Simulation summary

Calculations on IrCs2Br5 (P4/mmm) with DFT (PBEsol) yield a net moment of 0.1 μB/atom.
With vdW-DF-C09, we obtain for a (10-10) film of CoSn (about 10 Å thick, with Si for the outermost Sn) a net moment of 0.1 μB/atom.
With DFT (PBEsol), we obtain for an Al5Cu2CoRu(010) slab (Imm2) (12.3 Å film) a net moment of 0.0 μB/atom.
Calculations on a Pd4Cr(001) slab (I4/m) (3.9 Å film) with hybrid DFT (HSE06) (remark: not the ground state) yield a net moment of 0.8 μB/atom.
Calculations on CoMn2Sb (F-43m) with SCAN+rVV10 yield a net moment of 1.0 μB/atom. Experiment gives it a saturation moment per atom of 0.98 μB (polycrystal, 5 K, SQUID).
With DFT (r2SCAN), we obtain for a cesium sodium iron chloride double perovskite(110) slab (Fm-3m) (7.3 Å film) a net moment of 0.5 μB/atom.
Calculations on MoZrTi2Se8 (C2/m) with rVV10 yield a net moment of 0.1 μB/atom.
Calculations on chromium thiophosphate (C2/m) with DFT (LDA) yield a net moment of 0.5 μB/atom.
Calculations on a (001) film of BiMnSe2Br (about 13 Å thick, with As for the outermost Bi) with DFT (r2SCAN) yield a net moment of 1.0 μB/atom.
With DFT (PBEsol), we obtain for a CoYSb2(100) slab (P4/nmm) (8.5 Å film) a net moment of 0.1 μB/atom.
Calculations on a TiRb2F5(010) slab (Immm) (15.8 Å film) with SCAN+rVV10 yield a net moment of 0.1 μB/atom.
Calculations on a VZr4CN4(110) slab (I4mm) (9.0 Å film) with r2SCAN+rVV10 yield a net moment of 0.2 μB/atom.
With BLYP, we obtain for a Ti2TaO6(001) slab (P4_2/mnm) (13.4 Å film) a net moment of 0.1 μB/atom.
Calculations on the (100) surface of LaCo2P2 (P4/nmm) (6.0 Å film) with DFT (PBEsol) yield a net moment of 0.0 μB/atom.
Calculations on SrCo2O3 (Cmmm) with HISS yield a net moment of 0.3 μB/atom.
With DFT (LDA), we obtain for a Ga3V(100) slab (I4/mmm) (3.7 Å film) a net moment of 0.6 μB/atom.
Calculations on a GaFeMn(110) slab (I4mm) (9.2 Å film) with DFT (PBEsol) (remark: doubtful: the cells may be in different spin or electronic states, so their differences needn't come from the stated change) yield a net moment of 0.4 μB/atom.
Calculations on the (110) surface of MnCo4Al5 (P4/mmm) (4.0 Å film) with PBEsol+SOC yield a net moment of 0.4 μB/atom.
With AM05, we obtain for a CuPt3Mn(110) slab (Cmcm) (7.6 Å film) (remark: not the ground state) a net moment of 0.9 μB/atom.
Calculations on Fe4Pt3Ni (P4/mmm) with DFT (PBEsol) yield a net moment of 1.6 μB/atom.
With r2SCAN+rVV10, we obtain for a Ni2Pd(0001) slab (P-3m1) (12.4 Å film) a net moment of 0.6 μB/atom.
With DFT (PBEsol), we obtain for Ni2Pt (I4_1/amd) a net moment of 0.5 μB/atom.
Calculations on Co2PdNi3 (C2/m) with hybrid DFT (HSE06) yield a net moment of 1.1 μB/atom.
Calculations on AlFe2 (P-3m1) with DFT (PBEsol) yield a net moment of 1.4 μB/atom.
With DFT (PBEsol), we obtain for Ag2Au8Cr (P-1) (remark: not the ground state) a net moment of 0.3 μB/atom.
With BLYP, we obtain for a NiPdCo2(100) slab (I-4m2) (7.3 Å film) a net moment of 1.2 μB/atom.
With hybrid DFT (HSE06), we obtain for Ga4Cu2EuBa (Amm2) a net moment of 0.9 μB/atom.
Calculations on a CoRh(110) slab (I4_1/amd) (10.2 Å film) with DFT (r2SCAN) yield a net moment of 1.6 μB/atom.
With BEEF-vdW, we obtain for an AlPtMn(11-20) slab (P6_3/mmc) (8.6 Å film) a net moment of 1.2 μB/atom.
With rMS-RPBEl, we obtain for Fe4ZrSi2 (P4_2/mnm) a net moment of 0.6 μB/atom.
With OFR2, we obtain for Np2Pt2In (P4/mbm) a net moment of 1.4 μB/atom.
With r2SCAN+rVV10, we obtain for Co2Ru4Ge2Si (Amm2) a net moment of 0.6 μB/atom.